Simulation summary

Calculations on orthorhombic As4BeGe2Hg (space group Fmm2) with DFT-r2SCAN yield a unit cell dimension a of 7.986 Å, a length of lattice vector b of 7.994 Å, a c of 11.22 Å, a density ρ of 6.071 g/cm³ and an average distance from each atom to its closest neighbor of 2.346 Å.

Measurements on C6H12N2O4 (P-1) find a = 5.068, b = 5.592, c = 7.247 Å (single crystal, 120 K, single-crystal X-ray diffraction, on the paper's own axes). With HSE06+D3, we obtain for triclinic C6H12N2O4 (space group P-1) a unit cell dimension a of 5.006 Å, a length of lattice vector b of 5.595 Å, a c of 7.257 Å, a density ρ of 1.509 g/cm³, an average distance from each atom to its closest neighbor of 1.114 Å and a minimum first-shell distance around N of 1.030 Å.

With DFT-PBEsol, we obtain for monoclinic titanium selenide (Ti3Se4) (space group C2/m) (+0.75% uniaxial strain along [001]) a unit cell dimension a of 13.35 Å, a length of lattice vector b of 3.468 Å, a c of 6.430 Å, a density ρ of 5.808 g/cm³, an average distance from each atom to its closest neighbor of 2.538 Å and a minimum first-shell distance around Ti of 2.515 Å.

With DFT-r2SCAN, we obtain for trigonal titanium tungsten oxide (Ti7W6O30) (space group P3) a unit cell dimension a of 5.156 Å, a c of 23.00 Å, a density ρ of 6.013 g/cm³ and an average distance from each atom to its closest neighbor of 1.852 Å.